Computed values

Ruddlesden-Popper barium orthostannate (space group I4/mmm), [001] axis strained uniaxially by +1.6% | WC | electron effective mass m* 0.38 m_e
β-lithium antimonide | revPBE+D3(BJ)+SOC | volume 15 Å^3/atom [experiment: volume = 17.75 Å³/atom (diffraction)]
YInSc₂N₄ (space group Cmmm) | mBJ | electron effective mass m* 0.45 m_e
GaAlN2 (space group P4/mmm), -2.4% biaxial strain in the (001) plane | PBE+D3 | volume 9 Å^3/atom